MgSb in Pbca, no. 61
functional: r²SCAN+rVV10
volume: 28.2 Å³ per atom

Cs$_{3}$RbHg$_{2}$Cl$_{8}$ in P$\bar{3}$m1, no. 164
functional: r²SCAN+rVV10
volume: 36.1 Å³ per atom

RbNaTl$_{2}$Cl$_{4}$ in P2/m, no. 10
functional: r²SCAN+rVV10
volume: 30.4 Å³ per atom

Y$_{2}$RhSi$_{3}$ in Fmmm, no. 69
functional: r2SCAN
volume: 19.3 Å³ per atom

RbLiTeS$_{3}$ in Cmcm, no. 63
functional: r²SCAN+rVV10
volume: 24.1 Å³ per atom

ScZr$_{7}$ in Immm, no. 71
functional: r2SCAN
volume: 23.5 Å³ per atom

Ni$_{2}$MnSi in P4/mmm, no. 123
functional: r2SCAN
volume: 11.4 Å³ per atom

V$_{4}$Zn$_{5}$ in I4/mmm, no. 139
functional: r2SCAN
volume: 13.7 Å³ per atom
experiment: volume 14.22 Å³/atom (diffraction)

ZrTiInAl in P4mm, no. 99
functional: r2SCAN
volume: 19.0 Å³ per atom

SrAl$_{4}$Se$_{7}$ in Pmn2$_{1}$, no. 31
functional: r²SCAN+rVV10
volume: 26.2 Å³ per atom

CuGa$_{4}$ in Cmmm, no. 65
functional: r2SCAN
volume: 17.1 Å³ per atom

PuK₂RbF₆ in P2₁/c
functional: r²SCAN+U
volume: 20.5 Å³ per atom

Bi2MgSnO6 in R3
functional: r2SCAN
volume: 13.3 Å³ per atom

K$_{3}$HSe$_{2}$O$_{8}$ in C2/c, no. 15
functional: r2SCAN
volume: 15.4 Å³ per atom
experiment: volume 15.53 Å³/atom (diffraction)

YNiAl$_{2}$ in Pnma, no. 62
functional: r2SCAN
volume: 17.6 Å³ per atom

BaPt2GeSb in P21/m
functional: r2SCAN
volume: 22.7 Å³ per atom

SmRh$_{3}$ in P6$_{3}$/mmc, no. 194
functional: r2SCAN
volume: 17.4 Å³ per atom

PdAs3 in Im-3
functional: r2SCAN
volume: 20.5 Å³ per atom

UNa₃I₂Cl₆ in C2/m
functional: r²SCAN+U
volume: 32.2 Å³ per atom

Li$_{4}$CuH$_{5}$ in R$\bar{3}$m, no. 166
functional: r2SCAN
volume: 7.7 Å³ per atom

Mg$_{14}$CrZn in Amm2, no. 38
functional: r2SCAN
volume: 21.4 Å³ per atom

Tl2PmTbS4 in P2/m
functional: r²SCAN+rVV10
volume: 26.6 Å³ per atom

Ac$_{3}$MoO$_{6}$Cl$_{3}$ in P6$_{3}$/m, no. 176
functional: r2SCAN
volume: 17.4 Å³ per atom

Sn2VF6 in C2/m
functional: r²SCAN+U+rVV10
volume: 14.6 Å³ per atom

Nb$_{2}$Mn$_{3}$Ga in C2, no. 5
functional: r2SCAN
volume: 14.9 Å³ per atom

Er3Os4Ge13 in Pm-3n
functional: r2SCAN
volume: 18.2 Å³ per atom

La$_{3}$Ag$_{3}$Bi$_{4}$ in I$\bar{4}$3d, no. 220
functional: r²SCAN+rVV10
volume: 27.7 Å³ per atom

BiTaS$_{4}$ in C2/m, no. 12
functional: r²SCAN+rVV10
volume: 23.6 Å³ per atom

SrAl2GeO6 in C2/c
functional: r2SCAN
volume: 13.9 Å³ per atom

La2IrPd3Ge4 in P4mm
functional: r2SCAN
volume: 19.3 Å³ per atom

Mg$_{2}$Pd$_{5}$GeSi$_{2}$ in P4/mbm, no. 127
functional: r2SCAN
volume: 15.7 Å³ per atom

CuAg₂PTe₄ in I4̄
functional: r²SCAN+rVV10
volume: 28.2 Å³ per atom